* MoN (molybdenum mononitride) in P63/mmc, no. 194, (11-20) in-plane biaxial strain of +1.2%: DFT (PBEsol) electronic density of states near the Fermi level (within about 0.2 eV) 0.387 states/eV per atom, strain energy Es 7.064 meV atom⁻¹, average in-plane normal stress (+ tensile, − compressive) 9.411 GPa
* YHfCu4Al2 in P-6m2, no. 187: hybrid DFT (HSE06) electronic density of states near the Fermi level (within about 0.2 eV) 0.254 states/eV per atom
* Sn4O in Pm-3m, no. 221: hybrid DFT (HSE06) heat of formation -0.1 eV per atom
* TlIn3Br4 in Cmmm, no. 65: r2SCAN+SOC (remark: doubtful) hole eff. mass (directional harmonic avg.) 0.294 mₑ
* Ca5Ga in P4/mmm, no. 123: DFT (r2SCAN) cell volume per atom 36 Å³/atom
* V2Cr3 in I4/mmm, no. 139, (110) in-plane biaxial strain of +1%: DFT (PBEsol) (remark: without LO-TO splitting) highest phonon wavenumber at q = 0 (without LO–TO splitting) 331 cm-1
* HfVSi2O7 in C2, no. 5, at a pressure of 3 GPa: DFT (r2SCAN) lowest Γ-point phonon frequency excluding acoustic modes (imaginary reported as negative) 136.9 cm-1
* LaIrGe in P-6m2: hybrid DFT (HSE06) (remark: without LO-TO splitting) highest phonon wavenumber at q = 0 (without LO–TO splitting) 227 cm-1
* ZrNi2Si2 in I4/mmm, no. 139, (001) in-plane biaxial strain of +2.4%: HISS lowest Γ-point phonon frequency excluding acoustic modes (imaginary reported as negative) 166.9 cm-1
* Ca6PdSb2Au3 in Immm, no. 71: DFT (PBEsol) bulk modulus K 49 GPa
* PdAl2Se4 in I-42m, no. 121: PET-OMAD-S (machine-learned potential) shear modulus (VRH average) 12.58 GPa, Hill-averaged Young's modulus 33.75 GPa, elastic stiffness coefficient c11 53.38 GPa, elastic stiffness coefficient c12 44.45 GPa, elastic stiffness coefficient c13 25.14 GPa, elastic stiffness coefficient c33 38.93 GPa
* Zr3NiAgCuAl3 in P-6, no. 174: DFT (PBEsol) (remark: doubtful) electrical resistivity at 300 K 101 μΩ·cm
* SrMgAg2In2 in P-3m1: HISS cell volume per atom 25 Å³/atom
* Au3In in P63/mmc, no. 194: r2SCAN+rVV10 cell volume per atom 18 Å³/atom; vs experimental value: Au3In (Pmmn): volume 17.98 Å³/atom (diffraction)
* K4H3Br in Pmmm, no. 47: DFT (PBEsol) average ε∞ 2.768, long-wavelength index of refraction (isotropic average) 1.664
* ordered BaSi0.25Ge0.75O3 in P1, no. 1: hybrid DFT (HSE06) cell volume per atom 17 Å³/atom